First-principles data

Ta4CN3 (space group R3m, #160) by r2SCAN → net magnetic moment μ 0.0 μ_B/atom
EuTc5H4 (space group Cmmm, #65) by r2SCAN → net magnetic moment μ 0.6 μ_B/atom
KNaPtTe2 (space group Pmmn) by r2SCAN+rVV10 → net magnetic moment μ 0.0 μ_B/atom
CrAs2O7 (space group P21, #4) by r2SCAN → net magnetic moment μ 0.2 μ_B/atom
PrNiTeO6 (space group P-31c) by r2SCAN (remark: 4f moments left out; the magnetic order is undecided) → net magnetic moment μ 0.0 μ_B/atom
Li2ZnGeSe4 (space group Pc, #7) by r2SCAN+rVV10 → net magnetic moment μ 0.0 μ_B/atom
Gd2Be2O5 (space group C2/c, #15) by PBE → net magnetic moment μ 0.0 μ_B/atom
Li2TiV3O8 (space group R-3m, #166) by r2SCAN → net magnetic moment μ 0.0 μ_B/atom
α-CoV2O6 (space group C2/m) by r2SCAN+U+rVV10 → net magnetic moment μ 0.0 μ_B/atom; vs measured: saturation moment per atom 0.5 μB (powder, in a saturating field, 2 K, SQUID-VSM)
1T-LiTiSe2 by r2SCAN → net magnetic moment μ 0.2 μ_B/atom
Rb6K2Pd3Sb8 (space group C2/m, #12) by r2SCAN+rVV10 → net magnetic moment μ 0.0 μ_B/atom
LuYCl6 (space group P21/c, #14) by r2SCAN+rVV10 → net magnetic moment μ 0.0 μ_B/atom
LiCo6Ge2Si2P2 (space group P6/mmm, #191) by PBE → net magnetic moment μ 0.0 μ_B/atom
HfSnO4 (space group I41/a, #88) by r2SCANh → net magnetic moment μ 0.0 μ_B/atom
YPtAl (space group Pnma) by r2SCAN → net magnetic moment μ 0.0 μ_B/atom
Zr5As2Te4 (space group R-3m) by r2SCAN+rVV10 → net magnetic moment μ 0.0 μ_B/atom
TaMo2B2 (space group P4/mbm, #127) by r2SCAN → net magnetic moment μ 0.0 μ_B/atom
Yb2O2S (space group P-3m1) by r2SCAN (remark: the magnetic order is undecided) → net magnetic moment μ 0.0 μ_B/atom
SrAcS2F (space group P4/nmm) by r2SCAN+rVV10 → net magnetic moment μ 0.0 μ_B/atom
MnCuZn (space group Imma, #74) by PBE → net magnetic moment μ 0.0 μ_B/atom
IrBi4TeI (space group C2/m, #12) by r2SCAN+D4 → net magnetic moment μ 0.0 μ_B/atom
CsCdIn3P4 (space group Cm) by HSEsol → net magnetic moment μ 0.0 μ_B/atom
Cs3Pb3BiSb2 (space group P3m1, #156) by r2SCAN → net magnetic moment μ 0.0 μ_B/atom
NaMn2As2 (space group I4/mmm) by r2SCAN → net magnetic moment μ 0.0 μ_B/atom
quaternary Heusler TiFeCoSb by r2SCAN → net magnetic moment μ 0.5 μ_B/atom
Pd2ZnAs (space group Cmcm) by r2SCAN → net magnetic moment μ 0.0 μ_B/atom
Li2ScTl (space group P4/nmm) by r2SCAN → net magnetic moment μ 0.0 μ_B/atom
TlPbF3 (space group Pnma, #62) by r2SCAN+rVV10 → net magnetic moment μ 0.0 μ_B/atom
HgWO4 (space group C2/c, #15) by HSE06 → net magnetic moment μ 0.0 μ_B/atom
CsKHgTe2 (space group I-4m2, #119) by r2SCAN → net magnetic moment μ 0.0 μ_B/atom
Cs2ThBr6 (space group P-3m1, #164) by r2SCAN+rVV10 → net magnetic moment μ 0.0 μ_B/atom
KZn4Sb3O12 (space group R3, #146) by PBE → net magnetic moment μ 0.0 μ_B/atom